BaCu (R-3m) was studied in vdW-DF2, where its cell volume per atom equals 37.3 Å3/atom.
Within rVV10, vanadium manganese selenide (VMnSe2) (P-4m2) is found to have a lattice parameter along the a axis of 3.631 Å, a length of lattice vector c of 6.093 Å, a mass per unit volume of 5.452 g/cm^3 and an avg. NN distance rNN of 2.480 Å.
Within r2SCAN+SOC, AgCu2InSe4 (I-42m) is found to have a density of electronic states g(E) within roughly 0.2 eV on either side of the Fermi level of 0.675 states/eV per atom.
RbKAu2SeS (Amm2) was studied in DFT-PBEsol, where its cell volume per atom equals 29.5 Å3/atom.
Within PBEsol+D3(BJ)-ATM, the Mg-Rh-In compound MgRh2In (Fm-3m) (remark: doubtful) is found to have an average band velocity magnitude at EF of 7.074 10⁵ m/s.
BVO4 (I41/amd) was studied in PET-MAD-S 1.6 (machine-learned potential) (remark: without LO-TO splitting), where its highest-frequency Γ mode without LO–TO splitting equals 1006 1/cm.
Within hybrid DFT (HSE06), copper cadmium tin antimonide (CuCdSn2Sb4) (I-4) is found to have a ΔEf of 0.00 eV per atom.
the Cu-Al compound CuAl7 (Cmmm) was studied in hybrid DFT (HSE06), where its cell volume per atom equals 15.7 Å3/atom.
Within DFT (LDA), BeCdSSe (Pmm2) is found to have a shear sound speed (polycrystalline) of 2.523 km/s and a Debye temperature ΘD from the average sound velocity of 311.0 K.
Within DFT (LDA), RbLi2AsBr6 (R-3) is found to have an average electron effective mass of 0.68 m₀.
Within WC, Al3As2P (P3m1) is found to have a hole effective mass (harmonic mean over directions) of 0.275 m₀.
Within DFT-PBEsol, the Ca-Au-In compound CaAu2In (Fm-3m) (remark: without LO-TO splitting) is found to have a highest-frequency Γ mode without LO–TO splitting of 203 1/cm.
In5As3S3 (Pmm2) was studied in SevenNet-l3i5 (machine-learned potential), where its ΔEf equals -0.36 eV per atom.
the Ca-Ni-Zn compound CaNiZn4 (P-6m2) (on the lattice of CaNiCu4) was studied in DFT (LDA), where its density of electronic states g(E) within roughly 0.2 eV on either side of the Fermi level equals 0.480 states/eV per atom.
Experimentally, ScN (Fm-3m) has a volume of 11.46 Å³/atom (diffraction). scandium nitride (ScN) (P-6m2) was studied in WC, where its cell volume per atom equals 11.5 Å3/atom.
Within AM05, BiTeF (P63mc) (+2% biaxial strain in the (0001) plane, other dimensions held) is found to have a strain energy Es of 6.307 meV per atom and a direction-averaged in-plane stress σip (positive for tension) of 1.755 GPa.
the Zr-Ta-Ga compound ZrTa3Ga2 (Fmm2) was studied in PET-OMat-S (machine-learned potential), where its ΔEf equals -0.25 eV per atom.
the Sc-Zr-Mg compound ScZr2Mg (I-4m2) was studied in PET-OMAD-S (machine-learned potential) (remark: without LO-TO splitting), where its highest-frequency Γ mode without LO–TO splitting equals 263 1/cm.
the Y-Sc-Cu-Ga compound YScCu2Ga2 (P-3m1) (at 3 GPa) was studied in PET-OMAD-S (machine-learned potential), where its cell volume per atom equals 16.8 Å3/atom.
Within DFT (LDA), cadmium lead arsenide (CdPbAs2) (I-42d) (on the lattice of CdSnAs2) is found to have a calculated energy gap of 0.00 eV.
Within hybrid DFT (HSE06), L1₂-ordered Pd3Ag (-1.5% biaxial strain in the (001) plane) (remark: doubtful) is found to have an average band velocity magnitude at EF of 3.922 10⁵ m/s.
Within PET-OMAD-S (machine-learned potential), In2AlBAs4 (Amm2) (at 1 GPa) is found to have a cell volume per atom of 22.5 Å3/atom.
Within MN12-L, B2NP (P3m1) (remark: doubtful: the gap is so narrow that the bands may be inverted) is found to have an average electron effective mass of 0.39 m₀.
Within DFT (r2SCAN), Pt4S7Te (R3m) is found to have a modulus of rigidity (Hill average) of 28.72 GPa, an E_VRH of 73.88 GPa, an elastic stiffness coefficient c11 of 96.82 GPa, an elastic stiffness coefficient c12 of 36.74 GPa and an elastic stiffness coefficient c13 of 35.33 GPa.